{"compound": "hexagonal scandium monosulphide", "space_group": "P63/mmc", "method": "PET-OMat-S (machine-learned potential)", "average volume per atom [Å³/atom]": 18.2, "experiment": "ScS (Fm-3m): volume 17.23 Å³/atom (diffraction)"}
{"compound": "rhombohedral CoPtSi2Ti2", "space_group": "R3m", "method": "PET-OMat-S (machine-learned potential)", "average volume per atom [Å³/atom]": 16.1}
{"compound": "tetragonal KO6Pb2Sc", "space_group": "P4/mmm", "system": "pressure: 6 GPa", "method": "DFT-r2SCAN", "average volume per atom [Å³/atom]": 13.8}
{"compound": "tetragonal Ag4Au4Cu", "space_group": "I-42m", "method": "HSEsol", "average volume per atom [Å³/atom]": 17.5}
{"compound": "monoclinic GeHgSe", "space_group": "P21/m", "method": "PET-OMat-S (machine-learned potential)", "remark": "doubtful: it relaxed to a cell whose proportions differ from the given one's by over 8%", "average volume per atom [Å³/atom]": 28.5}
{"compound": "Hf2VTiO8", "space_group": "C222", "method": "optPBE-vdW", "average volume per atom [Å³/atom]": 12.8}
{"compound": "LiZrIrSn", "space_group": "P42/mmc", "method": "DFT-PBEsol", "average volume per atom [Å³/atom]": 16.9}
{"compound": "hexagonal AlGaIr2Zr2", "space_group": "P-6m2", "method": "AM05", "remark": "doubtful: it relaxed to a cell whose proportions differ from the given one's by over 8%", "average volume per atom [Å³/atom]": 16.4}
{"compound": "tetragonal Pd2Ti", "space_group": "I4/mmm", "system": "pressure: 20 GPa", "method": "MEAM (force field)", "average volume per atom [Å³/atom]": 13.7}
{"compound": "monoclinic HgMg4PbSe4Te2", "space_group": "Cm", "system": "(010)-plane biaxial strain: -3%", "method": "DFT-PBEsol", "average volume per atom [Å³/atom]": 29.6}
{"compound": "AuCu2Mg", "space_group": "I-4m2", "method": "WC", "average volume per atom [Å³/atom]": 14.3}
{"compound": "ilmenite-type zinc metagermanate", "system": "(11-20)-plane biaxial strain: -0.75%", "method": "DFT-PBEsol", "average volume per atom [Å³/atom]": 9.8}
{"compound": "tetragonal AsBeNa", "space_group": "P4/nmm", "method": "DFT-PBEsol", "average volume per atom [Å³/atom]": 17.1, "experiment": "AsBeNa (P63/mmc): volume 18.85 Å³/atom (diffraction)"}
{"compound": "rhombohedral BIrO3", "space_group": "R-3c", "method": "DFT-PBEsol", "average volume per atom [Å³/atom]": 9.1}
{"compound": "monoclinic Pd3Sb4", "space_group": "C2/m", "system": "pressure: 7.5 GPa", "method": "PET-MAD-S 1.6 (machine-learned potential)", "average volume per atom [Å³/atom]": 20.0}
{"compound": "orthorhombic Ge5Si4Sn", "space_group": "Imm2", "method": "MACE-MPA-0 (machine-learned potential)", "average volume per atom [Å³/atom]": 23.1}